Computed values

With GGA-PBEsol, we obtain for ZrNbSi₂O₈ (I4̄m2) (+3.6% uniaxial deformation along [001]) a mean transverse strain of -1.171 %.
Calculations on In₂ScYN₄ (Cm) (applied [001]–[010] shear of +1.5%) with GGA-PBEsol (remark: doubtful) yield a hole mass (harmonic mean over directions) of 0.552 m_e.
Calculations on CrCS (Pmn2₁) (+1.6% (001) biaxial strain) with MACE-MPA-0 (machine-learned potential) (remark: doubtful: it relaxed to a cell whose proportions differ from the given one's by over 8%) yield a volume of 12 Å³/atom.
Calculations on AsSbSe₃ (R3m) with PBE+D3(BJ) (remark: doubtful: the gap is so narrow that the bands may be inverted) yield an electron effective mass of 0.15 m_e.
Calculations on TaNbO4 (Pmmm) (at 9 GPa) with MACE-MPA-0 (machine-learned potential) yield a volume of 12 Å³/atom.
Measurements on LuBa2Cu3O6 (P4/mmm) find a volume of 14.55 Å³/atom (diffraction). Calculations on LuBa2Cu3O6 (P4/mmm) with r²SCAN yield a volume of 15 Å³/atom.
Calculations on Cs2AgScCl6 (Fm-3m) with GGA-PBE yield a formation energy of -1.8 eV/atom.
When GaN (P63mc) is measured, the bulk modulus is 210 GPa (hexagonal, Voigt average of measured single-crystal stiffnesses). With GGA-PBEsol, we obtain for wurtzite GaN (P63mc) a bulk modulus of 188 GPa.
Calculations on CdV2O6 (C2/m) with GGA-PBE (remark: doubtful) yield a hole mass (harmonic mean over directions) of 2.577 m_e.
Calculations on La₄O₃Se₃ (P2/m) (with the lattice vectors of La₄O₃S₃) with GGA-PBEsol yield a mean distance to the nearest neighbour of 2.546 Å and a mean distance from the Se site to its first shell of neighbours of 2.900 Å.
With GGA-PBEsol, we obtain for a two-dimensional structure of BiSb₃S₆ (with the lattice vectors of BiSb₃Se₆) a mean distance to the nearest neighbour of 2.617 Å, a height between the outermost atoms of 6.314 Å and a mean distance from the S site to its first shell of neighbours of 2.810 Å.
With LDA, we obtain for NbBi₂NaO₆ (P4mm) a hole mass (harmonic mean over directions) of 1.047 m_e.
With r²SCAN, we obtain for ordered PdAl₀.₇₅Ga₀.₂₅ (R3) a volume of 14 Å³/atom.
Calculations on AlBNAs (P3m1) with GGA-PBE yield a computed band gap of 0.0 eV.
With GGA-PBEsol, we obtain for TaZrC₂ (P4/mmm) an elastic Debye temperature of 651.1 K.
Calculations on TaYBr₇Cl (P1) (+2.4% (100) biaxial strain) with HSE yield a computed smallest direct gap of 2.402 eV.
With AM05, we obtain for ordered Si₁.₅Ge₁.₅N₄ (Pm) (+2.25% (010) biaxial strain) a computed smallest direct gap of 2.708 eV.
In the lab, GaInO3 (β-Ga2O3 type, C2/m) shows a band gap of 3.3 eV (approximate). With HSE06@PBE, we obtain for GaInO₃ (R3c) a computed band gap of 3.6 eV.
Calculations on a two-dimensional structure of ordered Mo₀.₅W₀.₅S₂ (both in-plane lattice constants changed by +6%) with GGA-PBEsol yield a lowest optical phonon at the zone centre (negative if imaginary) of 128.5 cm⁻¹.
With HSE, we obtain for a sheet of MoTe2 a computed band gap of 1.7 eV.
As measured, unstrained WN (P-6m2) has a volume of 10.23 Å³/atom (diffraction). Calculations on WN (P6₃mc) (+1% (0001) biaxial strain) with GGA-PBEsol yield a volume of 12 Å³/atom.
With LDA, we obtain for AlNaSi (P4/nmm) (+0.75% (001) biaxial strain) a lowest optical phonon at the zone centre (negative if imaginary) of 115.4 cm⁻¹.
Calculations on Ta2S5 (I4/mmm) with GGA-PBE yield a volume of 34 Å³/atom.
Calculations on InSc₂B₂N₅ (R3̄m) with GGA-PBEsol yield a hole mass (harmonic mean over directions) of 0.587 m_e.